PbBi2Nb2O9 [I4/mmm] by PET-OMAD-S+D3(BJ) (machine-learned potential) -> average volume per atom 13.1 Å³ per atom [measured: volume 13.78 Å³/atom (diffraction)]
ScAlP2 [P3m1] by MS2 -> average volume per atom 23.4 Å³ per atom
smithsonite (zinc carbonate) [#167], biaxial ε$_∥$ = -3%, (10$\bar{1}$0) plane by PBE -> average volume per atom 9.4 Å³ per atom [measured: unstrained ZnCO3 (R-3c): volume 9.39 Å³/atom (diffraction)]
monoclinic GeSn$_2$N$_4$ [#6], at a pressure of 4 GPa by PBEsol -> average volume per atom 14.3 Å³ per atom
monoclinic ordered GeS$_{0.5}$Te$_{0.5}$ [#8], biaxial ε$_∥$ = -1%, (001) plane by r2SCAN -> average volume per atom 24.5 Å³ per atom
tetragonal La$_2$NiSiS$_6$ [#123] by r2SCAN -> average volume per atom 19.2 Å³ per atom
Hf2TiNiSi8 [Pm], +4.5% biaxial strain in the (001) plane by PET-OMat-S (machine-learned potential) -> average volume per atom 15.9 Å³ per atom
orthorhombic Ba$_3$Nb$_2$SnO$_9$ [#65] by SevenNet-l3i5 (machine-learned potential) -> average volume per atom 14.6 Å³ per atom
GeZr2TiO8 [C2/m] by MACE-MPA-0 (machine-learned potential) -> average volume per atom 11.7 Å³ per atom
CsH2PO4 [P21], -1.6% biaxial strain in the (001) plane by PET-OMat-S (machine-learned potential) -> average volume per atom 15.3 Å³ per atom [measured: unstrained CsH2PO4 (P21): volume 14.64 Å³/atom (diffraction)]
rutile TiO2 [P42/mnm] by r2SCAN -> average volume per atom 10.4 Å³ per atom [measured: volume 10.41 Å³/atom (diffraction)]
monoclinic ordered In$_{0.5}$Ga$_{1.5}$O$_3$ [#8], uniaxially strained by +1.6% along [001] by PET-OMat-S (machine-learned potential) -> average volume per atom 12.0 Å³ per atom